DFT results

crystal	space group	case	theory	cell volume per atom [Å^3/atom]	measured
Li$_{2}$NaInCl$_{6}$	R3	(10$\bar{1}$0)-plane biaxial strain: -2.4%	HSE06	21.8	-
LuScGe$_{2}$	Amm2	-	TPSS	19.1	-
Y$_{2}$LuAlS$_{6}$	R3	-	r2SCAN	22.6	-
SrAg$_{2}$Al$_{3}$	P6/mmm	-	HSE12	20.4	-
HgGaSSe	R3m	-	rVV10	25.1	-
ScInSb2Se2Te4	Pm	-	LDA	28.2	-
zinc-blende SiGe	F-43m	+2.25% uniaxial strain along [110]	Tersoff (force field)	21.5	-
Rb$_{2}$SiSe$_{3}$	P$\bar{1}$	-	PBEsol	32.9	-
GaAl$_{4}$P$_{2}$As$_{3}$	I$\bar{4}$m2	+0.75% [110] uniaxial strain	r2SCAN	21.9	-
3R-niobium diselenide	R3m	-	rVV10	22.8	volume 21.62 Å³/atom (diffraction)
MgAlSiN$_{3}$	P2$_{1}$	-	MS-B86bl	10.7	-
anatase (titanium dioxide)	-	+1.6% [001] uniaxial strain	GFN1-xTB (tight binding)	10.3	unstrained TiO2 (I41/amd): volume 11.35 Å³/atom (298 K, diffraction)
scandium(III) selenide	Immm	+0.5% [010] uniaxial strain	PBEsol	23.5	-
RbCaH$_{2}$F	P4/mmm	-	r2SCAN	18.0	-
Mg$_{4}$P$_{6}$N$_{12}$S	I$\bar{4}$3m	-	PBEsol	12.4	volume 12.37 Å³/atom (diffraction)
HfSnS$_{4}$	P2/m	-	PET-OMat-S+D3(BJ) (machine-learned potential)	22.2	-